First-principles data

Crystal  Space group  Case  measured  Theory  Volume [Å³/atom]
Cd<sub>2</sub>Ca<sub>6</sub>N  No. 225  -  -  PET-OMat-S (machine-learned potential)  29
Ge2Si11C  Imm2  at 12 GPa  -  DFT-PBEsol  17
Bi<sub>2</sub>CN<sub>2</sub>O<sub>2</sub>  No. 164  -  -  vdW-DF-C09  16
C<sub>14</sub>H<sub>12</sub>O<sub>8</sub>S<sub>4</sub>  No. 2  at 3 GPa  C14H12O8S4 (P-1) at ambient pressure: volume 11.43 Å³/atom (100 K, diffraction)  rVV10  9
ramsdellite TiO<sub>2</sub>  No. 62  uniaxial [001] strain of +1.2%  unstrained TiO2 (Pnma): volume 11.43 Å³/atom (diffraction)  DFT-PBEsol  11
C2H6Hg  P21/c  -  -  PET-MAD-S 1.6+D3(BJ) (machine-learned potential)  11
Ni2In-type SrF<sub>2</sub>  -  -  SrF2 (Fm-3m): volume 15.54 Å³/atom (diffraction)  r2SCAN-L  14
USiS  No. 129  +1.6% isotropic strain within the (001) plane  unstrained USiS (P4/nmm): volume 19.59 Å³/atom (diffraction)  PET-OMat-S (machine-learned potential)  19